Simulation summary

| formula | space group | case | measured | method | result |
|---|---|---|---|---|---|
| Mo3N4Ti | P-6m2, No. 187 | +3% isotropic strain within the (11-20) plane | - | DFT (r2SCAN) | N(E) within ~0.2 eV of EF 0.426 states/eV per atom; strain energy Es 39.05 meV per atom; direction-averaged in-plane stress σip (positive for tension) 20.27 GPa |
| nickel | Fm-3m, No. 225 | - | ordered moment = 0.62 μB (for Ni, neutron scattering) | DFT (r2SCAN) | N(E) within ~0.2 eV of EF 1.388 states/eV per atom; average vF 3.318 10⁵ m/s; spin polarisation near the Fermi level -79.85 %; maximum site-projected spin moment 0.748 Bohr magnetons |